DFT results

compound  space group  functional  result  experimental value
Ba3AlS4Cl  Pnma  r2SCAN meta-GGA  formation energy -2.30 eV atom⁻¹  -
Ca3Al3SbSi2O14  P321  r2SCAN meta-GGA  formation energy -3.08 eV atom⁻¹  -
RbAgTe  P63/mmc  r2SCAN+rVV10  density ρ 5.32 g/cm3; formation energy ΔEcp relative to the most competing phases -41 meV atom⁻¹; cohesive energy (E_coh) 2.91 eV atom⁻¹  -
Li2CdGeO4  Pmn21  AFQMC on cohesion (with the RPA's size correction)  AFQMC atomization energy per atom 4.406 eV atom⁻¹; ratio of the correlation contribution to the total cohesive energy 38 %  -
DyFe4Al8  I4/mmm  r2SCAN meta-GGA  cell volume per atom 14.5 A^3/atom  -
barium orthothiophosphate (Ba3P2S8)  P-3m1  r2SCAN meta-GGA  shear modulus 19 GPa; modulus of elasticity 49 GPa  -
Mn2P4O13  P21/c  r2SCAN+U  shear modulus 42 GPa; modulus of elasticity 98 GPa  -
Mg2MnWO6  R3  r2SCAN+U  formation energy -2.56 eV atom⁻¹  -
Cu2InGaTe4  I-4  HSE06, with r2SCAN's spin-orbit correction  calculated absorber band gap in the cell 1.03 eV  Cu2InGaTe4 (alloy, I-42d): band gap = 1.27 eV (film, optical absorption)
NbCuGe  P4/nmm  r2SCAN meta-GGA  bulk modulus B0 179 GPa  -
Ag2BeSiS4  Pc  HSE06 hybrid DFT  calculated minimum direct energy gap 3.58 eV  -
Ti2VPt5  Ibam  r2SCAN+DMFT at 600 K with a fixed double counting, paramagnetic  charge gap of the paramagnetic DMFT solution 0.0 eV; DMFT mass enhancement 1/Z 1.27; instantaneous local moment from dynamical mean-field theory 1.948 μB; DMFT persistent local moment 0.58 μB  -